First-principles data

MACE-MPA-0 (machine-learned potential) gives CuAu-I-type MnPd (remark: not the ground state; doubtful: it relaxed to a cell whose proportions differ from the given one's by over 8%) a volume per atom of 15 A^3/atom. Experiment gives MnPd (P4/mmm) a volume of 14.84 Å³/atom (diffraction).

EAM (force field) gives NiPt in Pm-3m a volume per atom of 12 A^3/atom.

rigid-ion Morse (force field) predicts that ZrGeSi2O8 in Cmm2 has a volume per atom of 10 A^3/atom.

DFT (LDA) gives SnSiO4 in Cmmm a volume per atom of 10 A^3/atom.

PBE+D3 gives InGaP2 in P3m1 (+0.8% (0001) biaxial strain) a volume per atom of 24 A^3/atom.

GFN1-xTB (tight binding) predicts that GaAlP2 in P-4m2 has a volume per atom of 22 A^3/atom.

MACE-MPA-0 (machine-learned potential) gives CdCu2O3 in P3m1 a volume per atom of 13 A^3/atom.

DFT-PBE gives TiSi (titanium monosilicide) in Cmmm (+0.75% (001) biaxial strain) a volume per atom of 15 A^3/atom.

PBEsol+D3(BJ) gives Al3B5N8 in Amm2 (under 2 GPa) a volume per atom of 10 A^3/atom.

DFT-PBE gives ErCoTl4 in Cmcm a volume per atom of 25 A^3/atom.

PET-OMAD-S (machine-learned potential) gives Cd2SSe in R3m (+1% (0001) biaxial strain) a volume per atom of 27 A^3/atom.

PBE+U gives EuSrZr2O6 in Cmmm a volume per atom of 14 A^3/atom.

r2SCAN+rVV10 gives CsCl-type LaCd in Pm-3m a volume per atom of 30 A^3/atom. Experiment gives it a volume of 29.66 Å³/atom (diffraction).

MACE-MPA-0 (machine-learned potential) predicts that AgInS2 in R-3m has a volume per atom of 20 A^3/atom. When it is measured, the volume is 19.76 Å³/atom (diffraction).

DFT (LDA) gives GeSiCSn in P3m1 (uniaxial [11-20] strain of -0.8%) a volume per atom of 18 A^3/atom.

revPBE+D3 predicts that w-boron nitride (-2.4% (0001) biaxial strain) has a volume per atom of 6 A^3/atom. Experimentally, unstrained BN (F-43m) has a volume of 5.91 Å³/atom (diffraction).

SevenNet-l3i5 (machine-learned potential) gives Al2Cu in I4/mmm (at 6 GPa) a volume per atom of 14 A^3/atom. Experimentally, Al2Cu (I4/mcm) at ambient pressure has a volume of 14.96 Å³/atom (diffraction).

revPBE predicts that CsCl-type RhZr has a volume per atom of 18 A^3/atom. As measured, RhZr (Pm-3m) has a volume of 17.89 Å³/atom (diffraction).

MACE-MPA-0 (machine-learned potential) gives Pd3Pt3GeSi2 in P-6 a volume per atom of 15 A^3/atom.

DFT-r2SCAN predicts that ZrTiGe2Si2 in P2 (-0.5% (001) biaxial strain) has a volume per atom of 16 A^3/atom.

DFT-PBE predicts that Hf6CN5 in P-3m1 has a volume per atom of 12 A^3/atom.

PET-OMat-S (machine-learned potential) predicts that In2Ga3AlN6 in Pm (-0.75% biaxial strain in the (001) plane) has a volume per atom of 13 A^3/atom.

EAM (force field) predicts that NiAgAl2 in R3m (remark: doubtful: it relaxed to a cell whose proportions differ from the given one's by over 8%) has a volume per atom of 16 A^3/atom.

DFT (LDA) gives CdZnSe2 in P-3m1 a volume per atom of 24 A^3/atom.